GaI3 (P21/c): calculated and measured properties

Volume: experiment: 41.08 Å³/atom (diffraction) | calculated: r²SCAN+rVV10 40.22 Å³/atom; r²SCAN+D4 41.71 Å³/atom
Density: experiment: 4.5 g/cm³ (monoclinic, 298 K) | calculated: r²SCAN+D4 4.48 g/cm³; r²SCAN+rVV10 4.65 g/cm³
Formation energy: experiment: -239 kJ/mol, or -0.619 eV per atom (formation enthalpy, at 298 K) | calculated: r²SCAN+D4 -0.554 eV/atom; r²SCAN+rVV10 -0.543 eV/atom